Q: What does PBE give for NbAs (#225)?
A: The density of states within about 0.2 eV of the Fermi level is 0.912 states/eV per atom.

Task: estimate the PET-MAD-S 1.6 (machine-learned potential) result for Cu.
Answer: volume 11.5 Å³ per atom
When it is measured, the volume is 11.81 Å³/atom (diffraction).

Q: What does revPBE give for TiO (Fm-3m) (remark: doubtful: it includes the strain energy of another functional's geometry)?
A: The formation energy is -2.06 eV per atom.
When TiO (Fm-3m) is measured, the formation enthalpy is -519.7 kJ/mol (cubic, 298 K).

Q: What does BLYP give for Nb2W2Mo3 (R3m) (at 20 GPa)?
A: The calculated band gap is 0.00 eV.

Task: estimate the HSE06 result for AlB$_{3}$N$_{2}$As$_{2}$ (#25) (under 4 GPa).
Answer: calculated smallest direct gap 1.376 eV

Q: What does PBEsol give for Ru$_{2}$CoPtSi$_{8}$ (#166)?
A: The volume is 14.6 Å³ per atom.

Task: estimate the PBEsol result for PtNiTe$_{2}$ (#160) ((0001) biaxial strain, ε = +1.6%).
Answer: volume 21.0 Å³ per atom

Q: What does PBE give for K3NaS2O8 (P-3m1) (at 10 GPa)?
A: The electron effective mass is 0.53 electron masses.

Q: What does PBEsol give for VFe (#221) ((001) biaxial strain, ε = -1.5%)?
A: The magnetic moment is 0.38 μB per atom.
When unstrained VFe (CuZn type, Pm-3m) is measured, the saturation moment per atom is 0.49 μB (0 K, ordered state).

Task: estimate the MACE-MPA-0 (machine-learned potential) result for PtLiSi (#216) ((001) biaxial strain, ε = +2%) (remark: without LO-TO splitting).
Answer: highest zone-center phonon 441 cm⁻¹

Q: What does PBEsol give for ordered CuMgAs$_{0.25}$P$_{0.75}$ (#215)?
A: The electron effective mass is 0.07 electron masses.

Q: What does PBEsol give for SrAl$_{2}$ZrO$_{6}$ (#155) (under 8 GPa)?
A: The change in volume is -3.857 %.

Task: estimate the PBEsol result for BaSrSnTiO$_{6}$ (#47).
Answer: volume 13.0 Å³ per atom

Task: estimate the TPSS result for ScPb2NbO6 (Pmm2) (-0.8% uniaxial strain along [010]).
Answer: volume 13.9 Å³ per atom

Task: estimate the PBE result for ordered Si$_{0.5}$Ge$_{0.5}$ (#51).
Answer: lattice constant a 3.957 Å, lattice constant b 3.963 Å, lattice constant c 5.598 Å, density 3.811 g/cm³ and mean distance to the nearest neighbour 2.405 Å

Task: estimate the r2SCAN+rVV10 result for TaW$_{3}$Se$_{4}$Te$_{4}$ (#156).
Answer: lattice constant a 3.455 Å, lattice constant c 27.27 Å, density 9.181 g/cm³ and mean distance to the nearest neighbour 2.616 Å

Task: estimate the LDA result for ordered Si$_{0.5}$Ge$_{0.5}$F$_{4}$ (#12) (remark: doubtful: it relaxed to a cell whose proportions differ from the given one's by over 8%).
Answer: volume 10.5 Å³ per atom

Task: estimate the MACE-MPA-0 (machine-learned potential) result for gamma-TiAl (P4/mmm) (remark: without LO-TO splitting).
Answer: highest zone-center phonon 273 cm⁻¹

Q: What does r²SCAN give for Pb5C3Ge2 (P3m1) (at 3 GPa)?
A: The lattice constant a is 3.693 Å, the lattice constant c is 18.91 Å, the density is 9.046 g/cm³, the mean distance to the nearest neighbour is 2.427 Å, the shortest distance from C to its first shell of neighbours is 2.265 Å and the longest distance from C to its first shell of neighbours is 2.280 Å.

Q: What does PBEsol give for a two-dimensional structure of ordered Zn$_{0.5}$Cd$_{0.5}$Cl$_{2}$?
A: The calculated band gap is 4.12 eV.

Q: What does HSE06@PBE give for Li3Te4TaO12 (P1)?
A: The calculated band gap is 4.29 eV.

Task: estimate the SevenNet-l3i5 (machine-learned potential) result for GeSi3O8 (C2) (at 4 GPa) (remark: without LO-TO splitting).
Answer: highest zone-center phonon 1108 cm⁻¹

Q: What does r²SCAN give for a two-dimensional structure of ordered InSe$_{0.5}$S$_{0.5}$ (remark: doubtful)?
A: The electron affinity is 4.44 eV.

Task: estimate the GLLB-SC result for TiSiO$_{4}$ (#164) (under 8 GPa).
Answer: electron effective mass 1.51 electron masses